Sr2ZnTe2F2 (space group P-4m2) by DFT-HSE06 => calculated widest gap near the Fermi level 2.686 eV, calculated gap between filled and empty levels 2.686 eV
CaAu2O4 (space group I41/a) by TASK => calculated widest gap near the Fermi level 2.236 eV, calculated gap between filled and empty levels 2.236 eV
Pb3O4 (space group Pbam), Bi dopant on a Pb site (site 1 of 2), site fraction 1/12 by DFT-HSE06 (remark: doubtful: a hybrid seldom loses a moment, so this one has probably kept a false state from its start) => calculated widest gap near the Fermi level 0.780 eV, calculated gap between filled and empty levels 0.000 eV, net spin moment of the cell 0.000 μB, largest spin moment on one atom 0.000 μB [experiment: Pb3O4 (P42/mbc): band gap 2.1 eV (n-type)]
ordered Sc0.25In0.375Ga0.375N (space group Cm), neutral N vacancy (site 6 of 8), 32-atom simulation cell by DFT-PBEsol => calculated widest gap near the Fermi level 1.581 eV, calculated gap between filled and empty levels 0.000 eV
orthorhombic SrZrO3 (space group Pnma), Ca dopant on a Sr site, site fraction 1/8 by DFT-PBEsol => calculated widest gap near the Fermi level 3.786 eV, calculated gap between filled and empty levels 3.786 eV
sphalerite-type CdSe, Te dopant on a Cd site, with 25% tellurium by TASK => calculated widest gap near the Fermi level 1.494 eV, calculated gap between filled and empty levels 1.494 eV [experiment: undoped CdSe (zincblende, F-43m): band gap 1.67 eV]
Ga2Al2AsSb3 (space group Cm), P substituting for Sb (site 4 of 6), 1 in 18 by DFT-HSE06 => calculated widest gap near the Fermi level 0.405 eV, calculated gap between filled and empty levels 0.405 eV
GeS, sheet by DFT-HSE06 => calculated widest gap near the Fermi level 3.289 eV, calculated gap between filled and empty levels 3.289 eV
OsCl4 (space group Cmmm), Bi substituting for Os, 1 in 6 by HSE06+D3(BJ) (remark: doubtful) => calculated widest gap near the Fermi level 0.541 eV
ZrSiO4 (space group I41/amd), Ta substituting for Zr, 1 in 8 by AM05 => calculated widest gap near the Fermi level 4.101 eV, calculated gap between filled and empty levels 0.438 eV [experiment: undoped ZrSiO4 (I41/amd): band gap 7.1 eV (estimate from synchrotron-excited luminescence spectra)]
bixbyite La2O3 by DD-PBE0 => calculated widest gap near the Fermi level 5.528 eV, calculated gap between filled and empty levels 5.528 eV [experiment: La2O3 (C-form, Ia-3): optical gap 5.6 eV (film, onset of strong absorption, UV absorption edge)]
Zn5Se3Te2 (space group R3m), neutral Zn vacancy (site 5 of 5), 40-atom cell by DFT (LDA) => calculated widest gap near the Fermi level 0.752 eV, calculated gap between filled and empty levels 0.000 eV
Rb3OI (space group Pm-3m), Br dopant on an I site, site fraction 1/7 by DD-r2SCANH => calculated widest gap near the Fermi level 3.216 eV, calculated gap between filled and empty levels 3.216 eV
Ba3SiO5 (space group I4/mcm), Re dopant on a Si site, site fraction 1/4 by DFT-HSE06 => calculated widest gap near the Fermi level 1.902 eV, calculated gap between filled and empty levels 1.902 eV, net spin moment of the cell 1 μB, largest spin moment on one atom 0.733 μB
wurtzite GaAs, Mo dopant on a Ga site, site fraction 1/18 by DD-r2SCANH => calculated widest gap near the Fermi level 0.589 eV, net spin moment of the cell 1 μB, largest spin moment on one atom 0.809 μB [experiment: undoped GaAs (phase not stated): band gap 1.42 eV (crystalline material)]
zinc-blende HgSe (space group F-43m), Li substituting for Hg, 12.5% Li by DFT-HSE06 => calculated widest gap near the Fermi level 0.387 eV, calculated gap between filled and empty levels 0.000 eV [experiment: undoped HgSe (F-43m): band gap 0.0 eV (zero-gap material)]
MgCd4Zn2Te7 (space group Imm2), neutral Mg-on-Zn antisite (site 1 of 2), 28-atom cell by DFT-PBEsol => calculated widest gap near the Fermi level 1.052 eV, calculated gap between filled and empty levels 1.052 eV
orthorhombic Ba2SiO4 (space group Pnma), Mg substituting for Ba (20-fold site), 1 in 8 by DD-PBE0 => calculated widest gap near the Fermi level 6.482 eV, calculated gap between filled and empty levels 6.482 eV
CsGdMnSe3 (space group Cmcm), neutral Se vacancy (next to 2 Mn), 36-atom simulation cell by DFT-HSE06 (remark: not the ground state; doubtful) => calculated widest gap near the Fermi level 1.618 eV
Sc3InS6 (space group R3), Se dopant on a S site (site 2 of 2), site fraction 1/24 by r2SCAN+D3(BJ) => calculated widest gap near the Fermi level 1.739 eV, calculated gap between filled and empty levels 1.739 eV
Cu2HgSiS3Te (space group Cm) by PBEsol+D3(BJ) => calculated widest gap near the Fermi level 0.255 eV, calculated gap between filled and empty levels 0.255 eV
ferroelectric LiNbO3 (space group R3c), La dopant on a Nb site, site fraction 1/8 by mBEEF (remark: doubtful) => calculated widest gap near the Fermi level 2.162 eV [experiment: undoped LiNbO3 (R3c): optical gap 3.81 eV (powder, direct allowed Tauc fit, UV-Visible Tauc plot)]
Rb2KAg3Sb2 (space group R-3m), neutral Rb-on-K antisite, 32-atom cell by DFT (LDA) => calculated widest gap near the Fermi level 1.087 eV, calculated gap between filled and empty levels 1.087 eV
ordered In0.25Ga0.5Al0.25As (space group Pmm2), neutral Ga vacancy (site 3 of 3), 32-atom simulation cell by DFT-HSE06 => calculated widest gap near the Fermi level 0.919 eV, calculated gap between filled and empty levels 0.000 eV